First-principles data

[DFT-LDA] polonium(IV) oxide (PoO2) (Fm-3m, #225), compare: elements: calculated Kohn–Sham gap in the local-density approximation (LDA) = 1.54 eV
[DFT-LDA] IrZnZr (Cmcm, #63), compare: mixture: calculated Kohn–Sham gap in the local-density approximation (LDA) = 0.00 eV
[DFT-LDA] Fe3Al2Si3 (P-1), compare: elements: calculated Kohn–Sham gap in the local-density approximation (LDA) = 0.20 eV [experiment: band gap 0.18 eV (polycrystal, Arrhenius plot of resistivity)]
[DFT-LDA] Cu2LiSi (Fm-3m, #225), compare: mixture: calculated Kohn–Sham gap in the local-density approximation (LDA) = 0.00 eV
[DFT-LDA] GeLaRu (P4/nmm, #129), compare: mixture: calculated Kohn–Sham gap in the local-density approximation (LDA) = 0.00 eV
[DFT-LDA] Hg3Sn2Sr3 (Cmcm, #63), compare: mixture: calculated Kohn–Sham gap in the local-density approximation (LDA) = 0.00 eV
[DFT-LDA] As2CaPd2 (I4/mmm, #139), compare: mixture: calculated Kohn–Sham gap in the local-density approximation (LDA) = 0.00 eV [experiment: band gap 0 eV (ThCr2Si2 type, collapsed tetragonal, a metal, no gap)]